We ran GGA-PBE on a (11-20) film of GaAlAs2 (about 8 Å thick ({110} on the underlying cubic axes)) and found that its computed lowest direct bandgap is 1.574 eV.

When the (11-20) surface of Pb5S3SeTe [R3m] (6.4 Å film) is calculated with HSEsol, the computed lowest direct bandgap is 1.170 eV.

We ran r²SCAN on the (11-20) surface of InGaN2 [R-3m] (9.4 Å film) (remark: doubtful: the gap is so narrow that the bands may be crossed or inverted) and found that its computed lowest direct bandgap is 0.071 eV. Experiment gives In0.5Ga0.5N (alloy, wurtzite, P63mc) a band gap of 1.75 eV (film, 295 K, optical absorption).

When an atomically thin sheet of rhombohedral MoS2 (4 layers thick) is calculated with r2SCAN+rVV10, the computed lowest direct bandgap is 1.649 eV.

We ran MS2 on wurtzite CdSe [P63mc] and found that its computed lowest direct bandgap is 0.969 eV. In the lab, it shows a band gap of 1.74 eV (300 K).

We ran HSE on the (010) surface of orthorhombic V2O5 [Pmmn, no. 59] (thickness t = 11.7 Å) and found that its computed lowest direct bandgap is 3.015 eV. Experiment gives bulk V2O5 (Pmmn) a smallest direct gap of 2.3 eV (powder, diffuse reflectance).

When Li2TaNbO6 [R-3] is calculated with WC (remark: doubtful: the cell's symmetry or starting geometry may have kept it from a lower structure), the computed lowest direct bandgap is 2.848 eV.

We ran HSE06@PBE on the (10-10) surface of Cd3MgZn2O6 [P31m, no. 157] (thickness t = 15.2 Å) and found that its computed lowest direct bandgap is 2.087 eV.

We ran GGA-PBEsol on the (100) surface of PbCd2S3 [Imm2, no. 44] (thickness t = 8.4 Å) and found that its computed lowest direct bandgap is 1.820 eV.

We ran HSE03 on ZnSnSb2 [I-42d, no. 122] and found that its computed lowest direct bandgap is 0.428 eV. As measured, it has a band gap of 0.4 eV (chalcopyrite, 298 K).

When the (11-20) surface of LaAuO2 [R-3m] (7.8 Å film) is calculated with PW91, the computed lowest direct bandgap is 2.493 eV.

We ran r²SCAN on the (11-20) surface of ordered AlP0.2As0.6Sb0.2 [R3m, no. 160] (thickness t = 6.1 Å) and found that its computed lowest direct bandgap is 0.404 eV.

We ran HSE06@PBE on the (11-20) surface of SnGeSeTe [R3m] (6.4 Å film) and found that its computed lowest direct bandgap is 1.302 eV.

We ran LDA on Mg3ICl5 [P31m, no. 157] and found that its computed lowest direct bandgap is 4.637 eV.

When the (110) surface of HgTe [F-43m] (9.2 Å film) is calculated with HSE, the computed lowest direct bandgap is 1.339 eV. Measurements on bulk HgTe (zincblende, F-43m) find a band gap of 0.0 eV (298 K, zero-gap, direct).

When the (11-20) surface of ordered MgS0.5Se0.5 [P3m1, no. 156] (thickness t = 10.4 Å) is calculated with HSE06@PBE, the computed lowest direct bandgap is 3.928 eV.

We ran PBE0 on an atomically thin sheet of beta-MgCl2 (2 layers thick) and found that its computed lowest direct bandgap is 7.940 eV. In the lab, bulk MgCl2 (R-3m) shows a band gap of 9.2 eV.

We ran PBE0@PBE on the (0001) surface of GaInO3 [R-3, no. 148] (thickness t = 14.1 Å) and found that its computed lowest direct bandgap is 4.065 eV. Experimentally, bulk GaInO3 (β-Ga2O3 type, C2/m) has a band gap of 3.3 eV (approximate).

When the (010) surface of ordered Mg0.75Zn0.25O [C2/m, no. 12] (thickness t = 7.6 Å) is calculated with PBE+D3(BJ), the computed lowest direct bandgap is 1.192 eV.

We ran LDA on wurtzite AlP and found that its computed lowest direct bandgap is 2.273 eV. In experiments on AlP (F-43m), the smallest direct gap is 3.6 eV (298 K, at zone centre).

We ran GGA-PBE on a (11-20) film of InGaAlAs3 (about 8 Å thick (on the ordered crystal's own axes), with Sb for the outermost As) and found that its computed lowest direct bandgap is 1.450 eV.

When the (100) surface of ordered Sn0.5Si0.5O2 [P-421m, no. 113] (thickness t = 9.1 Å) is calculated with PBE0@PBE, the computed lowest direct bandgap is 4.600 eV.

We ran HSE on the (11-20) surface of GaAlNP [P3m1] (8.9 Å film) and found that its computed lowest direct bandgap is 1.422 eV.

We ran vdW-DF2 on the (11-20) surface of ordered AlP0.4As0.6 [R3m, no. 160] (thickness t = 8.0 Å) and found that its computed lowest direct bandgap is 1.723 eV.